Simulation summary

We ran HISS on Pd4AuIn(100) surface (space group C2/m) (thickness t = 8.4 Å) (remark: doubtful: it includes the strain energy of another functional's geometry) and found that its surface energy is 1.38 J m-2.
We ran GGA-PBEsol on a neutral vacant Cu site (Va_Cu) in Mg2IrCu3 (space group R-3m) (supercell size: 24 atoms) and found that its density of electronic states g(E) within roughly 0.4 eV on either side of the Fermi level is 0.451 states/eV per atom.
We ran rev-vdW-DF2 on W2MoVSe8 (space group Pmm2) and found that its density of electronic states g(E) within roughly 0.4 eV on either side of the Fermi level is 0.373 states/eV per atom.
We ran r²SCAN on the (11-20) surface of BeCdSSe (space group P3m1) (9.5 Å film) and found that its ionization energy is 5.65 eV.
When Ti4MnIr (space group P4/mmm) is calculated with MACE-MPA-0 (machine-learned potential), the isotropic shear modulus μ (Hill approximation) is 55.25 GPa, the VRH Young's modulus is 149.4 GPa, the C11 is 257.9 GPa, the C12 is 129.6 GPa, the C13 is 126.8 GPa and the C33 is 237.0 GPa.
We ran HISS on Fr2WOCl5(100) surface (space group I4mm) (thickness t = 14.3 Å) and found that its computed bandgap is 0.00 eV.
When the (001) surface of MgGaAs (space group C2) (15.0 Å film) is calculated with WC (remark: doubtful: the cells may differ in a second way, such as a distortion that only some of them made, so their differences needn't come from the stated change), the computed bandgap is 0.00 eV.
We ran r2SCAN+rVV10 on substitutional Ga on the Zn site (Ga_Zn) (14-fold site) in LaPd4Zn8 (space group C2/m) (sublattice concentration 1/16) and found that its energy of substitution is -0.30 eV.
When Ba2Au4AlGe3 (space group P-4m2) is calculated with WC, the density of electronic states g(E) within roughly 0.4 eV on either side of the Fermi level is 0.441 states/eV per atom.
When a neutral vacant Cu site (Va_Cu) (site 1 of 3) in Cu5S4 (space group I-42m) (Cu-rich case, periodic cell with 36 atoms) is calculated with r²SCAN (remark: doubtful: it includes the strain energy of another functional's geometry), the E_f is 0.15 eV.
When a neutral Ta vacancy in TaNb6Pd (space group I4/mmm) (32-atom cell, from the pure elements) is calculated with r²SCAN, the E_f is 2.21 eV.
Experiment gives undoped WSe2 (2H, P63/mmc) a band gap of 1.2 eV. We ran HSE on substitutional Si on the Se site (Si_Se) in 2H-tungsten diselenide (sublattice concentration 1/16) and found that its computed maximum gap around the Fermi energy is 0.559 eV and its computed electronic gap between occupied and empty levels is 0.559 eV.